First-principles data

Within DFT (PBEsol), CuKSe (P6₃/mmc) is found to have a lowest optical phonon at the zone centre (negative if imaginary) of 46.33 cm⁻¹, a mean lattice thermal conductivity at 300 K of 3.290 W/(m K), a lattice thermal conductivity across the c axis at 300 K of 4.241 W/(m K), a lattice thermal conductivity along the c axis at 300 K of 1.387 W/(m K) and a mean lattice thermal conductivity at 300 K with a single isotope of each element of 3.349 W/(m K).
Within DFT (PBEsol), Al₆As₅Sb (C222) is found to have a lowest optical phonon at the zone centre (negative if imaginary) of 74.79 cm⁻¹.
Within r2SCAN meta-GGA, rhombohedral BaO₃Ti (R3m) is found to have a lowest optical phonon at the zone centre (negative if imaginary) of 170.6 cm⁻¹, a mean electronic relative permittivity of 5.246 and a long-wavelength refractive index (mean over directions) of 2.290. In the lab, BaO3Ti (P4mm) shows a refractive index of 2.4 (average). In the lab, BaO3Ti (tetragonal perovskite, P4mm) shows an electronic permittivity of 5.3 (single crystal, ellipsometry).
CrCl3 (R-3c) (on the lattice of MoCl3) was studied in DFT (PBEsol), where its lowest optical phonon at the zone centre (negative if imaginary) equals 108.8 cm⁻¹.
Within DFT (PBEsol), Ba₄PPt (P2/m) (+1% (010) biaxial strain, out-of-plane dimension fixed) is found to have a lowest optical phonon at the zone centre (negative if imaginary) of 44.89 cm⁻¹.
Within AM05, LaYAgZn (F-43m) is found to have a lowest optical phonon at the zone centre (negative if imaginary) of 79.84 cm⁻¹.
Within HSE06 hybrid DFT, AuRh (P6̄m2) (lattice fixed to that of IrRh) is found to have a lowest optical phonon at the zone centre (negative if imaginary) of 123.8 cm⁻¹.
CuLa₂O₄ (Cmce) was studied in DFT (PBEsol), where its lowest optical phonon at the zone centre (negative if imaginary) equals 65.91 cm⁻¹.